DFT results

| crystal | space group | case | method | remark | result | expt. |
|---|---|---|---|---|---|---|
| Sr2FeWO6 | Fm-3m | - | PBEsol | - | cell volume per atom 12 Å³ per atom | Sr2FeWO6 (P21/c): volume 12.57 Å³/atom (diffraction) |
| BaCa3Be2N4 | Amm2 | - | r2SCAN | - | enthalpy of formation -1.0 eV/atom | - |
| NaBO2 | Cmc21 | +3% uniaxial strain along [010], other dimensions held | PET-OMat-S+D3(BJ) (machine-learned potential) | doubtful: it relaxed to a cell whose proportions differ from the given one's by over 8% | E(ε) − E(0) 4.524 meV/atom; uniaxial stress (tension positive) 3.717 GPa | - |
| Y₃ScPt₄ | P4/mmm, No. 123 | - | r2SCAN | doubtful | density of states within about 0.2 eV of the Fermi energy 0.462 states/eV per atom | - |
| TiTaPtAl₅ | P4/mmm, No. 123 | - | PBEsol | without LO-TO splitting | top zone-centre optical mode 346 cm^-1 | - |
| Mg₂Cd₃S₅ | R-3m, No. 166 | - | LDA | - | cell volume per atom 19 Å³ per atom | - |
| Ca₂HgSSe₂ | Cmc2₁, No. 36 | - | r2SCAN | - | static dielectric constant κ 12 | - |
| AlSn₃Cu₂ | Fmm2, No. 42 | - | r2SCAN | - | cell volume per atom 19 Å³ per atom | - |
| In₂AlGaTe₄ | P1, No. 1 | - | PET-OMat-S (machine-learned potential) | - | incompressibility 11 GPa | - |
| B2 PdAl | Pm-3m, No. 221 | +2.25% shear, axes [110] and [001] | MEAM (force field) | - | E(ε) − E(0) 1.380 meV/atom; shear stress component 1.487 GPa | - |
| Ti₂Zn₂Sn | Cmmm, No. 65 | - | HSE06 | - | enthalpy of formation -0.2 eV/atom | - |
| BaNb2O6 | C2/m | - | MACE-MPA-0 (machine-learned potential) | - | enthalpy of formation -2.9 eV/atom | - |